At the DFT-PBEsol level, a neutral vacant W site (VW) in tetragonal NiW (#123) (32-atom cell) shows a density of states within about 0.4 eV of the Fermi level of 0.869 states/eV per atom.
At the DFT-PBE level, a (010)-oriented wurtzite-derived zinc silicon nitride surface (15.8 Å film) shows a mean distance to the nearest neighbour of 1.808 Å, a distance between the film's outermost nuclei of 14.67 Å and a shortest distance between two atoms of 1.663 Å.
At the DFT-PBEsol level, 4H-ZnS (P63mc) shows a lattice constant a of 3.784 Å, a lattice constant c of 12.39 Å, a density of 4.214 g/cm³, a mean distance to the nearest neighbour of 2.318 Å and a shortest distance between two atoms of 2.318 Å. In the lab, it shows a = 3.81, c = 12.45 Å (4H). In the lab, ZnS (α, P63mc) shows a density of 4.087 g/cm³.
At the r²SCAN+rVV10 level, a (11-20)-oriented WC-type niobium mononitride surface (7.3 Å film) shows a work function of 4.2 eV. In experiments on NbN (phase not stated), the work function is 3.92 eV.
According to DFT (LDA), a (11-20)-oriented trigonal Al3P2As surface (#156) (9.8 Å film) (remark: doubtful: it includes the strain energy of another functional's geometry) has a surface energy of 1.0 J/m2.
According to DFT-r2SCAN, a sheet of 2H-WS2 (P63/mmc) (2 layers) has a calculated smallest direct gap of 1.974 eV. When bulk WS2 (P63/mmc) is measured, the smallest direct gap is 1.98 eV (300 K, A exciton transition energy, exciton binding not added).
According to PET-OMAD-S (machine-learned potential), monoclinic ordered Ta0.5Nb0.5Ga3 (#12) has a formation energy of -0.3 eV/atom.
According to DFT-PBE, a neutral vacant Si site (VSi) (site 1 of 7) in monoclinic Mo2W2GeSi7 (#6) (24-atom cell, from the pure elements) (remark: doubtful: it includes the strain energy of another functional's geometry) has a formation energy of 2.4 eV.
According to MACE-MPA-0 (machine-learned potential), body-centered cubic molybdenum has a longitudinal speed of sound in a polycrystal of 6.670 km/s, a transverse speed of sound in a polycrystal of 3.278 km/s and an elastic Debye temperature of 438.2 K. In experiments on it, the longitudinal speed of sound is 6475 m/s (293 K), the transverse speed of sound is 3510 m/s and the Debye temperature is 380 K (bcc, 298 K).
According to DFT-PBE, a neutral Zn-on-Sn antisite defect (ZnSn) in stannite-type copper zinc tin sulfide (32-atom cell, from the pure elements) has a formation energy of -0.1 eV.
According to DFT-PBE, monoclinic VBi2AsO8 (#5) has a lattice constant a of 7.305 Å, a lattice constant b of 11.81 Å and a lattice constant c of 5.165 Å.
At the GFN1-xTB (tight binding) level, Al substituting for Ti (AlTi) in 1T-titanium(IV) sulfide (#164) (1 in 9) (remark: doubtful: it relaxed to a cell whose proportions differ from the given one's by over 8%) shows a density of states within about 0.4 eV of the Fermi level of 0.524 states/eV per atom.
At the DFT-PBEsol level, CaCu5-type Ni5Y shows a density of states within about 0.4 eV of the Fermi level of 1.084 states/eV per atom, a spin polarisation near the Fermi level of -30.11 % and a largest spin moment on one atom of 0.379 μB.
According to RPBE, trigonal Sn3Fe6SiGe2 (#156) has a density of states within about 0.4 eV of the Fermi level of 0.850 states/eV per atom, a spin polarisation near the Fermi level of -37.40 % and a largest spin moment on one atom of 1.699 μB.
According to PET-OMAD-S (machine-learned potential), an atomically thin sheet of Si3AsP2 has a formation energy of -0.1 eV/atom.
According to DFT-PBE, a (001)-oriented tetragonal diiron arsenide surface (#129) (11.6 Å film) has a net magnetic moment of 1.1 μB/atom.
According to PET-OMat-S (machine-learned potential), Ag substituting for Pt in Fe6PtPd (P4/mmm) (1 in 4) has a substitution energy of 1.7 eV.
At the PBE+D3(BJ) level, a sheet of InGaSe2 (R3m) (3 layers) (remark: doubtful) shows an ionization energy of 5.7 eV.
According to r²SCAN+D3(BJ), demicheleite-(Br) (bismuth sulfide bromide) has a lattice constant a of 8.232 Å, a lattice constant b of 4.060 Å and a lattice constant c of 9.855 Å. When it is measured, a = 8.155, b = 4.064, c = 9.86 Å (powder X-ray diffraction, on the paper's own axes).
According to MS2, a (001)-oriented cubic germanium antimonide surface (#225) (11.4 Å film) (remark: doubtful: it includes the strain energy of another functional's geometry) has a surface energy of 0.4 J/m2.
According to r²SCAN+rVV10, an atomically thin sheet of Janus SnSSe (2 layers) has a cleavage energy of 0.3 J/m2.
According to DFT-PBEsol, monoclinic Co2FeLi3O6 (#12) has a density of states within about 0.4 eV of the Fermi level of 0.276 states/eV per atom, a spin polarisation near the Fermi level of -17.12 % and a largest spin moment on one atom of 3.603 μB.
According to DFT-r2SCAN, Sn substituting for Sb in pyrite-type PtSb2 (Pa-3) (1 in 16) (remark: doubtful: it includes the strain energy of another functional's geometry) has a substitution energy of 0.3 eV.
According to PET-OMAD-S (machine-learned potential), As substituting for Si (AsSi) in tetragonal Ag2SrSi2 (#139) (1 in 10) has a substitution energy of -0.5 eV.
According to DFT-PBEsol, a neutral vacant Si site (VSi) (next to 3 Mo, 2 Nb and 9 Si) in orthorhombic MoNb2Si6 (#21) (36-atom cell, from the pure elements) has a formation energy of 2.4 eV.
At the PBE+D3 level, indium(III) antimonide-I shows a volume of 36 Å³/atom. When it is measured, the volume is 33.85 Å³/atom (diffraction).
According to MACE-MPA-0 (machine-learned potential), orthorhombic NiZrSi2 (#31) has a formation energy of -0.6 eV/atom.
According to DFT-HSE06, Hf2Sn2Se3S5 (P1) has a calculated widest gap near the Fermi level of 1.470 eV and a calculated gap between filled and empty levels of 1.470 eV.
At the DFT (LDA) level, L10-ordered GaMn shows a net magnetic moment of 1.2 μB/atom.
At the DFT-PBEsol level, monoclinic ordered Ta0.375Nb0.625N (#6) shows a density of states within about 0.4 eV of the Fermi level of 0.190 states/eV per atom.
According to DFT-PBEsol, a neutral vacant N site (VN) in rhombohedral HfTiCN (#160) (28-atom cell) has a density of states within about 0.4 eV of the Fermi level of 0.271 states/eV per atom.
According to DFT-PBE, a (11-20)-oriented rhombohedral ordered In0.2Al0.8Sb surface (#160) (6.7 Å film) has an electron affinity of 4.7 eV.